{"compound": "Ti4RhPd", "space_group": "P4/mmm", "system": "-3% biaxial strain in the (001) plane", "method": "PET-OMat-S (machine-learned potential)", "volume [Å³ per atom]": 15.7}
{"compound": "intermetallic MoPd", "space_group": "#51", "method": "HISS", "volume [Å³ per atom]": 14.7}
{"compound": "ceria (CeO2)", "space_group": "#225", "system": "+1% biaxial strain parallel to (111)", "method": "r2SCAN", "volume [Å³ per atom]": 13.5, "expt.": "unstrained CeO2 (Fm-3m): volume = 13.20 Å³/atom (diffraction)"}
{"compound": "Ga2InAsSb2", "space_group": "Imm2", "method": "vdW-DF-C09", "volume [Å³ per atom]": 29.2}
{"compound": "Sr2Cu2HfSe5", "space_group": "C2/m", "method": "MACE-MPA-0 (machine-learned potential)", "volume [Å³ per atom]": 23.9}
{"compound": "NbZr2TiN4 (niobium zirconium titanium nitride)", "space_group": "#25", "method": "PBEsol", "volume [Å³ per atom]": 10.9}
{"compound": "Nb4Co", "space_group": "Fmmm", "method": "r2SCAN", "volume [Å³ per atom]": 16.4}
{"compound": "intermetallic YCo2Ni2Sn", "space_group": "#65", "method": "PBEsol", "volume [Å³ per atom]": 14.7}
{"compound": "CaOSZn", "space_group": "#186", "method": "PBEsol", "volume [Å³ per atom]": 16.9}
{"compound": "PS2Y3", "space_group": "#164", "method": "PET-OMat-S (machine-learned potential)", "volume [Å³ per atom]": 21.7}
{"compound": "intermetallic Ti3Ru", "space_group": "#71", "method": "PET-MAD-S 1.6 (machine-learned potential)", "volume [Å³ per atom]": 15.9}
{"compound": "C3GeSnZr3", "space_group": "#38", "method": "HSE06", "volume [Å³ per atom]": 18.8}